Calculated properties

| compound | symmetry | system | experiment | theory | remark | result |
|---|---|---|---|---|---|---|
| cubic NbN | - | - | NbN (phase not stated): formation enthalpy -56.2 kcal/mol, or -1.22 eV/atom (298 K) | PET-OMAD-S (machine-learned potential) | - | enthalpy of formation -1.18 eV atom⁻¹ |
| Mo2S3Se | Imm2 | - | Mo2S3Se (alloy, P63/mmc): optical gap 1.79 eV (1 layer, photoluminescence) | GFN1-xTB (tight binding) | doubtful: it relaxed to a cell whose proportions differ from the given one's by over 8% | calculated Eg 0.73 eV |
| Ta2MnFe | P4/mmm | - | - | DFT-PBEsol | - | cell volume per atom 13.8 Å^3/atom |
| CrNbCSi | R3m | -2.4% biaxial strain in the (0001) plane | - | DFT-PBE | - | electronic density of states near the Fermi level (within about 0.2 eV) 0.886 states/eV per atom; Fermi velocity averaged over the Fermi surface 2.749 10⁵ m/s; spin polarization around the Fermi energy -17.31 %; max. atomic spin moment ms 0.386 μ_B |